Computed values

[r2SCAN+rVV10] Bi3ScSe4TeS (#8): ρ = 6.683 g cm⁻³, mean nearest-neighbour (NN) spacing = 2.779 Å, a-axis lattice constant = 19.64 Å, b lattice parameter = 4.096 Å, cell parameter along the c axis = 7.139 Å, angle between the a and c axes of the conventional cell = 96.87 degrees
[r2SCAN] VSi2 (Fddd): ρ = 4.165 g cm⁻³, mean nearest-neighbour (NN) spacing = 2.475 Å, a-axis lattice constant = 4.910 Å, b lattice parameter = 8.529 Å, cell parameter along the c axis = 16.32 Å, average nearest-neighbor distance around Si (CN = 8) = 2.697 Å [experiment: VSi2 (hexagonal, P6222): density 4.5 g/cm³]
[HSE06] ZnAg2SiS4 (#5): ρ = 4.308 g cm⁻³, mean nearest-neighbour (NN) spacing = 2.273 Å, average nearest-neighbor distance around Ag (CN = 4) = 2.577 Å [experiment: ZnAg2SiS4 (monoclinic, Pc): density 4.366 g/cm³ (calculated from X-ray cell)]
[PBEsol] ordered BiPTe0.75S0.25 (#6): ρ = 7.389 g cm⁻³, mean nearest-neighbour (NN) spacing = 2.689 Å, a-axis lattice constant = 8.068 Å, b lattice parameter = 3.850 Å, cell parameter along the c axis = 9.945 Å, angle between the a and c axes of the conventional cell = 90.44 degrees
[r2SCAN] Mn10B4GaGe (I422): ρ = 7.071 g cm⁻³, mean nearest-neighbour (NN) spacing = 2.152 Å, a-axis lattice constant = 5.643 Å, cell parameter along the c axis = 10.84 Å, average nearest-neighbor distance around Ga (CN = 10) = 2.512 Å, average nearest-neighbor distance around Ge (CN = 10) = 2.507 Å
[PBEsol] Au3LiNaKP2 (#160): ρ = 6.892 g cm⁻³, mean nearest-neighbour (NN) spacing = 2.612 Å, a-axis lattice constant = 5.752 Å, cell parameter along the c axis = 18.21 Å, average nearest-neighbor distance around Na (CN = 14) = 3.322 Å, average nearest-neighbor distance around Li (CN = 14) = 3.327 Å
[HSE06] SnSi2Se6 (#15): ρ = 4.221 g cm⁻³, mean nearest-neighbour (NN) spacing = 2.301 Å, a-axis lattice constant = 13.47 Å, b lattice parameter = 13.65 Å, cell parameter along the c axis = 6.195 Å, angle between the a and c axes of the conventional cell = 116.4 degrees
[r2SCAN+rVV10] SnGeS3 (#14): ρ = 3.923 g cm⁻³, mean nearest-neighbour (NN) spacing = 2.297 Å, a-axis lattice constant = 7.278 Å, b lattice parameter = 10.11 Å, cell parameter along the c axis = 6.857 Å, angle between the a and c axes of the conventional cell = 105.1 degrees [experiment: density 3.879 g/cm³ (monoclinic, calculated from X-ray cell), b = 10.22, c = 6.873 Å (on the paper's own axes)]
[r2SCAN] Fe2MoNbTi2 (#12): ρ = 7.408 g cm⁻³, mean nearest-neighbour (NN) spacing = 2.543 Å, average nearest-neighbor distance around Mo (CN = 6) = 2.518 Å, average nearest-neighbor distance around Nb (CN = 6) = 2.517 Å
[PBEsol] SnGe7S2Se4Te2 (I4mm): ρ = 5.692 g cm⁻³, mean nearest-neighbour (NN) spacing = 2.632 Å, a-axis lattice constant = 5.668 Å, cell parameter along the c axis = 22.93 Å, average nearest-neighbor distance around Sn (CN = 5) = 2.835 Å, average nearest-neighbor distance around Ge (CN = 5) = 2.798 Å
[PBEsol] Hg4Au3AgSeS3 (#1): ρ = 9.614 g cm⁻³, mean nearest-neighbour (NN) spacing = 2.376 Å, a-axis lattice constant = 6.255 Å, b lattice parameter = 7.036 Å, cell parameter along the c axis = 7.176 Å, average nearest-neighbor distance around S (CN = 3) = 2.361 Å
[PBEsol] ordered Mg0.5Zn1.5GeO4 (#166): ρ = 5.684 g cm⁻³, mean nearest-neighbour (NN) spacing = 1.875 Å, a-axis lattice constant = 5.877 Å, cell parameter along the c axis = 14.47 Å, average nearest-neighbor distance around Mg (CN = 6) = 2.073 Å, average nearest-neighbor distance around Zn (CN = 6) = 2.093 Å
[r2SCAN] ordered Ni2Sn0.5Si0.5O4 (#216): ρ = 5.913 g cm⁻³, mean nearest-neighbour (NN) spacing = 1.866 Å, a-axis lattice constant = 8.303 Å, average nearest-neighbor distance around Si (CN = 4) = 1.673 Å, average nearest-neighbor distance around Sn (CN = 4) = 1.950 Å
[r2SCAN] Cd2As2O7 (#2): ρ = 5.295 g cm⁻³, mean nearest-neighbour (NN) spacing = 1.790 Å, a-axis lattice constant = 4.893 Å, b lattice parameter = 5.734 Å, cell parameter along the c axis = 11.45 Å, average nearest-neighbor distance around Cd (CN = 5) = 2.288 Å
[r2SCAN] Al6Ni2RhPt3 (#107): ρ = 10.01 g cm⁻³, mean nearest-neighbour (NN) spacing = 2.529 Å, a-axis lattice constant = 4.090 Å, cell parameter along the c axis = 19.18 Å, average nearest-neighbor distance around Rh (CN = 14) = 2.769 Å, average nearest-neighbor distance around Pt (CN = 14) = 2.824 Å
[r2SCAN] ordered Nb3Al0.5Ga0.5 (#200): ρ = 7.869 g cm⁻³, mean nearest-neighbour (NN) spacing = 2.631 Å, a-axis lattice constant = 5.168 Å, average nearest-neighbor distance around Al (CN = 12) = 2.881 Å, average nearest-neighbor distance around Ga (CN = 12) = 2.898 Å
[r2SCAN] Cu2AgZnLi10 (#5): ρ = 2.835 g cm⁻³, mean nearest-neighbour (NN) spacing = 2.638 Å, a-axis lattice constant = 4.912 Å, b lattice parameter = 19.62 Å, cell parameter along the c axis = 4.911 Å, angle between the a and c axes of the conventional cell = 113.8 degrees
[r2SCAN] Y2Co2In (C2/c): ρ = 6.697 g cm⁻³, mean nearest-neighbour (NN) spacing = 2.591 Å, a-axis lattice constant = 9.841 Å, b lattice parameter = 5.499 Å, cell parameter along the c axis = 7.771 Å, angle between the a and c axes of the conventional cell = 104.5 degrees
[r2SCAN] ordered Hf1.5Zr2.5C2SO (#6): ρ = 8.494 g cm⁻³, mean nearest-neighbour (NN) spacing = 2.331 Å, a-axis lattice constant = 5.806 Å, b lattice parameter = 3.345 Å, cell parameter along the c axis = 11.60 Å, angle between the a and c axes of the conventional cell = 99.71 degrees
[r2SCAN+D3(BJ)] In2PtPdF12 (#12): ρ = 5.716 g cm⁻³, mean nearest-neighbour (NN) spacing = 1.982 Å, a-axis lattice constant = 10.73 Å, b lattice parameter = 8.047 Å, cell parameter along the c axis = 5.229 Å, angle between the a and c axes of the conventional cell = 102.3 degrees
[r2SCAN] Ni2KTeSe (#63): ρ = 5.477 g cm⁻³, mean nearest-neighbour (NN) spacing = 2.596 Å, a-axis lattice constant = 5.977 Å, b lattice parameter = 13.08 Å, cell parameter along the c axis = 5.630 Å, average nearest-neighbor distance around Te (CN = 4) = 2.515 Å
[r2SCAN+rVV10] Sn3TaTe6Se2 (#6): ρ = 6.516 g cm⁻³, mean nearest-neighbour (NN) spacing = 2.798 Å, a-axis lattice constant = 7.171 Å, b lattice parameter = 3.900 Å, cell parameter along the c axis = 13.31 Å, angle between the a and c axes of the conventional cell = 90.88 degrees
[PBEsol] ordered Cd0.5Zn0.5GeAs2 (#82): ρ = 5.444 g cm⁻³, mean nearest-neighbour (NN) spacing = 2.467 Å, a-axis lattice constant = 5.801 Å, cell parameter along the c axis = 11.29 Å, average nearest-neighbor distance around Ge (CN = 4) = 2.451 Å
[r2SCAN] Al4Pt3Co (#146): ρ = 11.21 g cm⁻³, mean nearest-neighbour (NN) spacing = 2.490 Å, a-axis lattice constant = 6.817 Å, cell parameter along the c axis = 8.301 Å, average nearest-neighbor distance around Pt (CN = 7) = 2.585 Å, average nearest-neighbor distance around Co (CN = 7) = 2.554 Å